Calculated properties

Formula	Symmetry	System	expt.	Method	Remark	Theoretical E<sub>g</sub> [eV]
trigonal BeMgTe<sub>3</sub>Zn	P3m1	-	-	HSE06@PBE	-	2.71
chalcopyrite copper gallium diselenide	-	-	band gap 1.66 eV (chalcopyrite)	HSE06	-	1.36
zinc blende cadmium selenide	-	(001)-plane biaxial strain: +1%	unstrained CdSe (sphalerite, F-43m): band gap 1.7 eV (300 K, direct)	PBE	-	0.55
marcasite-type RuAs2	Pnnm	-0.75% biaxial strain in the (100) plane	unstrained RuAs2 (Pnnm): optical gap 0.8 eV (300 K, direct, approximate)	HSE06@PBE	doubtful: the step to a band edge, which was taken from another method's bands, may not hold here	1.01
orthorhombic C<sub>4</sub>MoTaW<sub>2</sub>	Pmm2	-	-	r²SCAN	-	0.00
rock salt calcium telluride	Fm-3m	(111)-plane biaxial strain: -2%	unstrained CaTe (Fm-3m): optical gap 4.1 eV	PBE	-	1.27
cubic Bi<sub>4</sub>Ni<sub>4</sub>ScY<sub>3</sub>	P-43m	-	-	LDA	-	0.20
tetragonal ordered AlP<sub>0.5</sub>Sb<sub>0.5</sub>	P-4m2	ε_[100] = +1%, uniaxial	-	PBEsol0	-	1.84